Compound; Symmetry; Case; Method; Remark; top zone-centre optical mode [cm^-1]; experiment
PbCdSe2; R3m; -; PET-MAD-S 1.6 (machine-learned potential); without LO-TO splitting; 175; -
MoTe2; -; atomically thin sheet, isotropic in-plane strain of +3.6%; Stillinger-Weber (force field); without LO-TO splitting; 333; -
NbHfN2; P-6m2, No. 187; -; SevenNet-0 (machine-learned potential); without LO-TO splitting; 604; -
In2AlNSb2; Cm; -; SevenNet-0 (machine-learned potential); "doubtful: it relaxed to a cell whose proportions differ from the given one's by over 8%; without LO-TO splitting"; 580; -
beta-AlCo; -; -; DFT-PBEsol; without LO-TO splitting; 341; -
CuCoMn2Ge2; P-6m2, No. 187; -; MACE-MPA-0 (machine-learned potential); without LO-TO splitting; 248; -
Cs2PdI6; Fm-3m; -; DFT-PBEsol; without LO-TO splitting; 201; -
ordered Ge1.5Si1.5N4; R3, No. 146; -; DFT (LDA); without LO-TO splitting; 911; -
ordered Mg0.2Hg0.8O; R3m, No. 160; -; SevenNet-l3i5+D3(BJ) (machine-learned potential); without LO-TO splitting; 536; -
alpha-TeO2; P4_12_12, No. 92; uniaxial [110] strain of -2.4%; DFT-PBEsol; without LO-TO splitting; 729; unstrained TeO2 (alpha-TeO2 tetragonal, P41212): highest zone-centre phonon = 784 cm⁻¹ (single crystal, polarized Raman)
Ta2CN; P-6m2, No. 187; +2.4% strain along [0001], no Poisson relaxation; DFT-PBE; without LO-TO splitting; 620; -
Al2NiLi; Fm-3m, No. 225; external pressure of 4 GPa; DFT (LDA); without LO-TO splitting; 513; -